Computed values

Q: What does r2SCAN give for LiPtSb (P4<sub>2</sub>/mmc)?
A: The volume is 19.6 Å³ per atom.

Task: estimate the r2SCAN+rVV10 result for SrNi<sub>2</sub>Ge (P6<sub>3</sub>/mmc).
Answer: volume 18.8 Å³ per atom

Q: What does r2SCAN give for Zr<sub>6</sub>FePb<sub>2</sub> (P-62m)?
A: The volume is 22.1 Å³ per atom.

Q: What does r2SCAN give for pyrochlore cadmium pyrotantalate?
A: The volume is 12.8 Å³ per atom.
In experiments on it, the volume is 12.71 Å³/atom (diffraction).

Task: estimate the r2SCAN result for Ta<sub>3</sub>B<sub>2</sub>S<sub>2</sub> (P-6m2).
Answer: volume 12.8 Å³ per atom

Q: What does r2SCAN give for YIrSi (F-43m)?
A: The volume is 20.6 Å³ per atom.

Task: estimate the r2SCAN result for MgIrSn (P4/nmm).
Answer: volume 19.5 Å³ per atom

Task: estimate the r2SCAN result for Na<sub>2</sub>Ba<sub>2</sub>UO<sub>2</sub>S<sub>4</sub> (P-1).
Answer: volume 23.4 Å³ per atom
When it is measured, the volume is 22.92 Å³/atom (100 K, diffraction).

Task: estimate the r2SCAN result for K<sub>2</sub>TlAsS<sub>3</sub> (Cm).
Answer: volume 28.3 Å³ per atom

Task: estimate the r2SCAN result for beryllium silicon nitride (BeSiN<sub>2</sub>) (Pmc2<sub>1</sub>).
Answer: volume 8.3 Å³ per atom
When BeSiN2 (Pna21) is measured, the volume is 8.36 Å³/atom (diffraction).

Q: What does r2SCAN give for Mg<sub>2</sub>Hg<sub>2</sub>Al (P3) (spin-restricted)?
A: The volume is 20.1 Å³ per atom.

Task: estimate the r2SCAN result for GaNbOCl<sub>5</sub> (P-1).
Answer: volume 29.4 Å³ per atom

Q: What does r2SCAN give for scandium borate (ScBO<sub>3</sub>) (C2/c)?
A: The volume is 9.5 Å³ per atom.
Experimentally, ScBO3 (R-3c) has a volume of 9.93 Å³/atom (diffraction).

Task: estimate the r2SCAN+rVV10 result for KAlTe<sub>2</sub> (C2/c).
Answer: volume 35.1 Å³ per atom

Q: What does HSE06 give for tetragonal calcium tin nitride CaSnN2 (I-42d)?
A: The volume is 15.8 Å³ per atom.

Q: What does r2SCAN+rVV10 give for NaGe<sub>3</sub>TaO<sub>9</sub> (P-6c2)?
A: The volume is 14.6 Å³ per atom.